First-principles data

Compound; Symmetry; Case; measured; Theory; Cell volume per atom [A^3/atom]
AgAl6; C2/m, no. 12; -; -; DFT-r2SCAN; 16.2
high-temperature tetragonal niobium oxyphosphate; -; -; NbPO5 (P4/n): volume = 11.97 Å³/atom (diffraction); DFT-r2SCAN; 12.1
Ca2YZn3; P4/mmm, no. 123; -; -; DFT-r2SCAN; 23.7
Mg2ZrN2; P-3m1; -1% uniaxial strain along [0001]; -; rSCAN; 13.5
V3GaO8; Cm; -; -; SevenNet-l3i5 (machine-learned potential); 11.9
WC-type ruthenium monoboride; -; -; -; revTPSS; 10.0
LaY2Tl3S3TeSe2; Cm, no. 8; -; -; DFT-r2SCAN; 29.8
LiCa4B3N6; Im-3m; -; volume = 12.86 Å³/atom (diffraction); optB88-vdW; 12.8
calcium oxide (CaO); -; ε_biax = -3% in the (111) plane; unstrained CaO (Fm-3m): volume = 13.92 Å³/atom (298 K, diffraction); DFT-PBEsol; 13.0
BaAlAs2O8; P-3m1, no. 164; -; -; DFT (LDA); 14.3
LuSc3O6; R3; -; -; MACE-MPA-0 (machine-learned potential); 12.3
In2GaAsSb2; P-4m2, no. 115; pressurized to 6 GPa; -; DFT-HSE06; 28.0
Al3SnCu2; Fmm2, no. 42; -; -; DFT-PBEsol; 15.8
Li4RaSb2; R-3m, no. 166; ε_biax = -1% in the (0001) plane; -; PET-MAD-S 1.6 (machine-learned potential); 25.5
TiIr2In; I4/mmm, no. 139; -; -; DFT-r2SCAN; 15.7
MoAl; Fd-3m, no. 227; -; -; PET-OMAD-S (machine-learned potential); 14.8
RbYSeTe; R3m; -; -; PET-MAD-S 1.6 (machine-learned potential); 34.0
AgCNS; Pnnm, no. 58; ε_biax = -1.5% in the (001) plane; unstrained AgCNS (Pnnm): volume = 20.16 Å³/atom (diffraction); DFT-HSE06; 21.7
Ti3S3Se2Te; R3, no. 146; pressurized to 1.5 GPa; -; r2SCAN+D3(BJ); 20.6
Nb6NiAu; Pm-3, no. 200; -; -; SevenNet-l3i5 (machine-learned potential); 17.4
AgInRuH6; P312, no. 149; -; -; DFT-PBEsol; 9.8
cadmium selenide (CdSe); Fm-3m, no. 225; -; CdSe (P63mc): volume = 28.05 Å³/atom (diffraction); LAK; 24.4
Ca2SrBr6; P-62m, no. 189; -; -; DFT-PBEsol; 27.3
MgCu2SiS2Se2; Fmm2, no. 42; -; -; DFT-HSE06; 20.5